Computed values

[SevenNet-0 (machine-learned potential)] cadmium zinc indium oxide (CdZn2In2O6) (R3m), +3% biaxial (11-20) strain at constant perpendicular cell length (remark: without LO-TO splitting): highest Γ-point phonon frequency = 571 cm⁻¹
[DFT-PBEsol] gallium aluminum phosphide (GaAlP2) (P2_1/m) (remark: without LO-TO splitting): highest Γ-point phonon frequency = 457 cm⁻¹
[Stillinger-Weber (force field)] Hg2Zn4S5Se (R3m), biaxially strained by +2% in the (0001) plane (remark: without LO-TO splitting): highest Γ-point phonon frequency = 443 cm⁻¹
[hybrid DFT (HSE06)] L12 Ni3Al, under uniaxial strain of +2% in the [001] direction (remark: without LO-TO splitting): highest Γ-point phonon frequency = 333 cm⁻¹
[DFT (r2SCAN)] Pb5S4Te (R-3m), biaxially strained by +1% in the (11-20) plane (remark: without LO-TO splitting): highest Γ-point phonon frequency = 226 cm⁻¹
[optB88-vdW] lithium nickel phosphide (LiNi2P2) (I4/mmm) (remark: without LO-TO splitting): highest Γ-point phonon frequency = 463 cm⁻¹
[DFT (r2SCAN)] Au3Zn2Al (Cmmm) (remark: without LO-TO splitting): highest Γ-point phonon frequency = 252 cm⁻¹
[DFT (LDA)] beryllium telluride (BeTe) (F-43m) (remark: without LO-TO splitting): highest Γ-point phonon frequency = 488 cm⁻¹; vs lab value: BeTe (F-43m): highest zone-centre phonon = 461 cm⁻¹ (film, Raman scattering)
[DFT (r2SCAN)] Ga2AlN2As (P3m1) (remark: without LO-TO splitting): highest Γ-point phonon frequency = 641 cm⁻¹
[PET-OMAD-S (machine-learned potential)] AuIn2Ga (R3m) (remark: without LO-TO splitting): highest Γ-point phonon frequency = 135 cm⁻¹
[DFT (r2SCAN)] NiAu2CuSn2 intermetallic (Immm), under uniaxial strain of +0.75% in the [001] direction (remark: without LO-TO splitting): highest Γ-point phonon frequency = 185 cm⁻¹
[DFT (r2SCAN)] NbTa3 (Immm), at 8 GPa (remark: without LO-TO splitting): highest Γ-point phonon frequency = 206 cm⁻¹
[DFT-PBEsol] PbSi4GeC4 (Cm) (remark: without LO-TO splitting): highest Γ-point phonon frequency = 857 cm⁻¹
[DFT-PBEsol] Zn2SiO4-III (Pnma), biaxially strained by -1% in the (010) plane (remark: without LO-TO splitting): highest Γ-point phonon frequency = 1000 cm⁻¹
[DFT (r2SCAN)] MgCu2SnSe4 (I-4), +1.5% shear strain between [110] and [001] (remark: without LO-TO splitting): highest Γ-point phonon frequency = 285 cm⁻¹
[PBE0] silver copper titanium selenide (Ag2Cu2TiSe4) (I-42m), in the unit cell of Ag2Cu2TiS4 (remark: without LO-TO splitting): highest Γ-point phonon frequency = 366 cm⁻¹